compound  symmetry  case  method  remark  result  experimental value
TaMoN2  P-3m1, no. 164  -1.6% isotropic strain within the (10-10) plane  DFT (PBE)  -  density of states within about 0.2 eV of the Fermi level 0.393 states/eV per atom; mean Fermi velocity 6.016 10⁵ m/s; energy relative to the unstrained cell 11.63 meV/atom; mean in-plane stress, positive in tension -11.22 GPa  -
HfZrCN  P4/mmm, no. 123  -  DFT (PBEsol)  -  lattice constant a 3.244 Å; lattice constant c 4.578 Å; density 10.19 g/cm³; mean distance to the nearest neighbour 2.289 Å; shortest distance from Hf to its first shell of neighbours 2.289 Å; longest distance from Hf to its first shell of neighbours 2.294 Å  -
honeycomb Na2IrO3  -  -  DFT (PBEsol)  -  lattice constant a 5.476 Å; lattice constant b 9.457 Å; lattice constant c 5.565 Å; density 7.000 g/cm³; mean distance to the nearest neighbour 2.118 Å; β of the conventional cell 109.5 °  a = 5.427, b = 9.395, c = 5.614 Å (monoclinic honeycomb, single crystal, x-ray diffraction, on the paper's own axes)
orthorhombic SrHfO3  Pnma, no. 62  -  DFT (PBEsol)  -  calculated band gap 4.3 eV  SrHfO3 (Pnma): band gap = 6.1 eV (film, spectroscopic ellipsometry)
4H-SiC  P63mc, no. 186  P63mc configuration 1 prior to optimization  DFT (PBEsol)  -  calculated smallest direct gap 3.247 eV  SiC (3C, F-43m): smallest direct gap = 6.0 eV (298 K)
Mg2Zn5O7  R3m, no. 160  -  MACE-MPA-0+D3(BJ) (machine-learned potential)  -  volume 12 Å³/atom  -
ScInN2  R-3m, no. 166  -  DFT-LDA  -  mean electron mass 0.69 m_e  -
CdZn2O3  Cm, no. 8  +2% uniaxial deformation along [010]  PET-OMat-S (machine-learned potential)  -  volume 14 Å³/atom  -
Rb2AgYCl6  Fm-3m, no. 225  same cell size and shape as Rb2AgSbCl6  PBE0@PBE  -  calculated band gap 6.0 eV  -
Ba  Fm-3m, no. 225  -  DFT-LDA  -  volume 48 Å³/atom  Ba (Im-3m): volume = 63.44 Å³/atom (300 K, diffraction)
MgCdSnGeO6  R3, no. 146  +1.5% isotropic strain within the (0001) plane  PET-OMat-S (machine-learned potential)  -  volume 12 Å³/atom  -
Si5Ge3  P-43m  -  PET-MAD-S 1.6 (machine-learned potential)  without LO-TO splitting  top optical phonon 466 cm-1  -
MoSiC2  P63mc, no. 186  +2% equibiaxial strain in (10-10), other strain components zero  AM05  -  density of states within about 0.2 eV of the Fermi level 0.356 states/eV per atom  -
SiO2  C2221, no. 20  +1% uniaxial deformation along [001]  WC  -  energy relative to the unstrained cell 0.165 meV/atom; uniaxial stress, positive in tension 0.567 GPa  -
Ti3VO8  P2/m  -  MACE-MPA-0 (machine-learned potential)  without LO-TO splitting  top optical phonon 756 cm-1  -
IrCS4  P21/c, no. 14  +0.75% uniaxial deformation along [100]  DFT (PBEsol)  -  longest distance from C to its first shell of neighbours 1.574 Å; mean transverse strain -0.089 %  -
CdZnO2  R3m, no. 160  +2% isotropic strain within the (0001) plane  PET-OMat-S (machine-learned potential)  -  volume 15 Å³/atom  -
CeBa2NbO6  P4/mmm  -  DFT (PBE)  -  density 6.191 g/cm³; mean distance to the nearest neighbour 2.254 Å; lattice constant a 4.318 Å; lattice constant c 8.682 Å; mean distance from the Ce site to its 4 nearest neighbours 2.159 Å  -
Fe5Co4Pd  P4/mmm, no. 123  +1% equibiaxial strain in (001), other strain components zero  DFT-LDA  -  density of states within about 0.2 eV of the Fermi level 0.810 states/eV per atom; spin polarisation near the Fermi level -65.62 %; largest spin moment on one atom 2.820 μB  -
Hf2S3Se  -  isolated sheet  HSE06@PBE  -  ionization energy 6.6 eV  -
Sr2MnSi2O8  P4bm  -  PBE+U  -  energy of formation -3.0 eV/atom  -
orthorhombic NiGe  Pnma  +2% biaxial strain in the (001) plane  RPBE+SOC  -  density of states within about 0.2 eV of the Fermi level 0.278 states/eV per atom  -
GaI3O9  P63, no. 173  -  DFT (PBEsol)  without LO-TO splitting  top optical phonon 792 cm-1  -
GeSiO4  Cmmm  -0.8% uniaxial strain along [100]  DFT (PBE)  -  mean electron mass 0.34 m_e  -